BAs (space group P63/mmc) by MS-PBEl => volume per atom 12.3 Å³ per atom; vs expt.: BAs (F-43m): volume = 13.63 Å³/atom (diffraction)
GaGeP (space group P3m1, trigonal) by HSE06 hybrid DFT => elastic stiffness constant C13 34.12 GPa, elastic stiffness constant C33 178.0 GPa, elastic stiffness constant C44 50.30 GPa, Poisson's ratio (Voigt–Reuss–Hill average) 0.218, empirical-model Hv 8.492 GPa, longitudinal sound speed in the polycrystalline material 5.882 km s⁻¹
CHgN2 (space group P2_1/c, monoclinic), +2.4% axial strain in the [001] direction by r2SCAN+rVV10 => longest N–X distance (X = first-shell neighbor) 1.280 angstrom, average transverse strain -0.539 %
Pd4Ta (space group I4/m, tetragonal) by HSE06 hybrid DFT => mean density of states in a window of roughly ±0.2 eV centred on E_F 0.559 states/eV per atom